Simulation summary

Q: What does HSE06 give for SrZrSeO6 in P312 (keeping the SrZrTeO6 lattice)?
A: The average nearest-neighbor distance is 1.944 Å and the mean bond length between the Se site and its 6 nearest neighbours is 1.819 Å.

Q: What does rigid-ion Morse (force field) give for TiSiO4 in Cmmm?
A: The B0 is 268 GPa.

Task: estimate the MS2 result for Cd3ZnSeTe3 in P3m1.
Answer: ΔHf -0.43 eV atom⁻¹

Q: What does HSEsol give for In5AlP4As2 in P3m1 (+2% isotropic strain within the (11-20) plane)?
A: The theoretical band gap Eg is 0.62 eV.

Q: What does MACE-MPA-0 (machine-learned potential) give for V2MoAl in P42/mmc?
A: The ΔHf is -0.18 eV atom⁻¹.

Task: estimate the r2SCAN result for GaSe in Fm-3m.
Answer: mean atomic volume 20.5 Å³/atom
When GaSe (P63/mmc) is measured, the volume is 24.24 Å³/atom (diffraction).

Task: estimate the GFN1-xTB (tight binding) result for Ti2Se3 in R-3m (+1% uniaxial strain parallel to [11-20]).
Answer: N(E) within ~0.2 eV of EF 4.723 states/eV per atom, E_strain 0.589 meV atom⁻¹ and uniaxial stress (+ tensile, − compressive) 0.847 GPa

Q: What does MACE-MPA-0+D3(BJ) (machine-learned potential) give for AlGaN2 in P3m1 (-2.4% uniaxial strain along [11-20])?
A: The mean atomic volume is 10.8 Å³/atom.

Q: What does HISS give for SrMg6Zn4 in P-6m2?
A: The N(E) within ~0.4 eV of EF is 0.324 states/eV per atom.

Q: What does r2SCAN give for HfRh5 in Cmmm (keeping the TiRh5 lattice)?
A: The average nearest-neighbor distance is 2.668 Å and the mean bond length between the Hf site and its 12 nearest neighbours is 2.716 Å.

Q: What does BLYP give for HfIr5Al4 in P4/mmm (+0.75% uniaxial strain along [001])?
A: The N(E) within ~0.2 eV of EF is 0.223 states/eV per atom.

Q: What does BEEF-vdW give for CS2 in Cmce (at a pressure of 4 GPa)?
A: The mean atomic volume is 21.6 Å³/atom.

Task: estimate the PBEsol result for Cd2Al2SiGeO8F2 in C2 (-2.4% uniaxial strain parallel to [010]).
Answer: E_strain 4.646 meV atom⁻¹ and uniaxial stress (+ tensile, − compressive) -5.659 GPa

Q: What does PBEsol+DMFT give for Nb2C3 in Cmcm (keeping the Nb2B3 lattice)?
A: The largest persistent d-electron local moment in the paramagnet is 0.069 Bohr magnetons, the maximum equal-time d-shell moment is 1.653 Bohr magnetons and the mass enhancement m*/m is 1.051.

Task: estimate the rVV10 result for C2H8BrNOGe in P-1 (at a pressure of 4.5 GPa).
Answer: mean atomic volume 9.2 Å³/atom

Q: What does LDA give for Pb2In2S3Po2 in P-3m1 (remark: doubtful: the cell is unstable against strain in DFT)?
A: The elastic modulus C11 is 41.74 GPa, the elastic modulus C12 is 45.37 GPa, the elastic modulus C13 is 25.29 GPa, the elastic modulus C33 is 47.91 GPa and the elastic modulus C44 is 6.06 GPa.